At the DFT (PBEsol) level, the (010) surface of Ge5Si [Imm2] (12.0 Å film, hydrogen-capped) shows a calculated smallest direct gap of 0.883 eV.
At the HSEsol level, NaBiAsBr [R3m, no. 160] shows a calculated smallest direct gap of 1.352 eV.
According to r2SCAN meta-GGA, a wurtzite aluminum arsenide(11-20) slab (10.0 Å film) has a calculated smallest direct gap of 2.056 eV. When bulk AlAs (F-43m) is measured, the smallest direct gap is 3.0 eV (298 K).
At the HSEsol level, the (101) surface of SrBaH4 [P4/mmm] (7.1 Å film) shows a calculated smallest direct gap of 2.880 eV.
According to DFT-LDA, a GeSi3C3Sn(11-20) slab [P3m1, no. 156] (8.3 Å film) (remark: doubtful: the gap is so narrow that the bands may be crossed or inverted) has a calculated smallest direct gap of 0.145 eV.
According to HSE06 hybrid DFT, the (110) surface of PbTe [Fm-3m] (4.5 Å film) has a calculated smallest direct gap of 1.712 eV. Measurements on bulk PbTe (rocksalt, Fm-3m) find a smallest direct gap of 0.32 eV (300 K, direct).
According to r2SCAN meta-GGA, Ga3Al2P4As [Cm, no. 8] has a calculated smallest direct gap of 2.181 eV.
According to HSE06@PBE, a GaAlPAs(11-20) slab [P3m1, no. 156] (7.9 Å film) has a calculated smallest direct gap of 2.388 eV.
According to HSE06@PBE, a RbBSe3(001) slab [P2_1/c, no. 14] (5.9 Å film) has a calculated smallest direct gap of 2.599 eV.
At the HSE06@PBE level, an InAlN2(100) slab [Pmn2_1, no. 31] (8.2 Å film) shows a calculated smallest direct gap of 2.274 eV. When Al0.5In0.5N (alloy, wurtzite, P63mc) is measured, the optical gap is 2.56 eV (film, sputtered on sapphire, degenerate n-type 10^20-10^21 cm-3, Burstein-Moss shifted).
According to DFT (PBE), a CsRbCl2(10-10) slab [P-3m1, no. 164] (12.0 Å film) has a calculated smallest direct gap of 4.593 eV.
According to DFT (PBEsol), a Ga2NP(11-20) slab [P3m1, no. 156] (5.3 Å film) has a calculated smallest direct gap of 1.168 eV.
At the PBE0@PBE level, a (001)-oriented surface of YNbO4 (yttrium niobate) [P2/c, no. 13] (10.6 Å film) shows a calculated smallest direct gap of 6.250 eV. Measurements on bulk YNbO4 (C2/c) find an optical gap of 4.1 eV (absorbance spectrum).
At the B3LYP level, a MgZn4O5(110) slab [I4/mmm, no. 139] (6.4 Å film) shows a calculated smallest direct gap of 3.661 eV. Experimentally, Zn0.8Mg0.2O (alloy, Fm-3m) has a smallest direct gap of 4.73 eV (film, abstract says band gap).
At the WC level, the (100) surface of Ga3AsSb2 [Imm2] (8.4 Å film) shows a calculated smallest direct gap of 0.917 eV.
According to GLLB-SC, W2MoS3Se3 [Cm] has a calculated smallest direct gap of 1.969 eV.
At the DFT (PBEsol) level, the (010) surface of TaNbO5 [P21/m] (5.7 Å film) shows a calculated smallest direct gap of 2.541 eV.
According to HSE06+D4, a Cu2InAlO4(10-10) slab [P-3m1, no. 164] (13.5 Å film) has a calculated smallest direct gap of 2.049 eV.
According to revPBE, a HgZnSeTe(11-20) slab [R3m, no. 160] (4.3 Å film) has a calculated smallest direct gap of 2.040 eV.
According to HSE06@PBE, an Al2AsSb(11-20) slab [P3m1, no. 156] (6.3 Å film) has a calculated smallest direct gap of 1.467 eV.
At the PBE0@PBE level, a NaGaSe2(101) slab [I4/mcm, no. 140] (7.4 Å film) shows a calculated smallest direct gap of 3.527 eV.
According to DFT (PBEsol), a MgCdZnO3(010) slab [Cm, no. 8] (5.0 Å film) has a calculated smallest direct gap of 1.673 eV.
At the DFT (PBE) level, a film, in (11-20) orientation, of MgZnSe2 (about 10 Å thick, with Te for the outermost Se) shows a calculated smallest direct gap of 2.280 eV.
According to HSE06@PBE, the (10-10) surface of wurtzite AlN [P63mc] (13.5 Å film) has a calculated smallest direct gap of 4.129 eV. In experiments on bulk AlN (2H, P63mc), the band gap is 6.2 eV (300 K).
According to PBE+D3(BJ), the (100) surface of AlPO4 [I-4] (10.1 Å film) has a calculated smallest direct gap of 3.907 eV.
At the BLYP level, a CaZrNP(11-20) slab [R3m, no. 160] (7.1 Å film) shows a calculated smallest direct gap of 1.046 eV.
At the HSE06@PBE level, a 2D form of Ga2SeS [C2/m, no. 12] (2 layers) shows a calculated smallest direct gap of 2.623 eV.
At the HSE06@PBE level, InBr3 (indium(III) bromide) [C2/m, no. 12] shows a calculated smallest direct gap of 3.569 eV.
According to HSE06 hybrid DFT, SnSiO4 [C222_1, no. 20] has a calculated smallest direct gap of 4.929 eV.
At the PBE0@PBE level, a film, in (110) orientation, of InP (indium phosphide) (about 8 Å thick, with N for the outermost P) shows a calculated smallest direct gap of 0.896 eV.
At the PBE0@PBE level, the (11-20) surface of GaAlAsSb [R3m] (8.3 Å film) shows a calculated smallest direct gap of 2.318 eV.
According to HSE06 hybrid DFT, a ScGaN2(11-20) slab [P3m1, no. 156] (5.1 Å film) has a calculated smallest direct gap of 2.597 eV.